First-principles data

| Formula | Symmetry | System | Theory | Remark | Result | experiment |
|---|---|---|---|---|---|---|
| Ti2GeSi3(100) | C2, no. 5 | 6.3 Å thick layer | PBEsol | - | average DOS within approximately ±0.2 eV of the Fermi level 0.648 states/eV per atom | - |
| dicobalt silicide (Co2Si) | Pnma, no. 62 | (100) surface plane, 9.6 Å thick layer | r2SCAN | doubtful: it includes the strain energy of another functional's geometry | surface energy γ 2.37 J m-2 | - |
| pyrite-type SnO2 | Pa-3 | - | MACE-MPA-0 (machine-learned potential) | - | average volume per atom 11.4 Å3/atom | SnO2 (P42/mnm): volume = 11.91 Å³/atom (diffraction) |
| carborundum (SiC) | P63/mmc, no. 194 | (10-10) surface plane, 4.9 Å thick layer | non-SCC DFTB (tight binding) | - | surface energy γ 1.44 J m-2 | SiC (phase not stated): mean surface energy = 2.8 J/m² (ceramic) |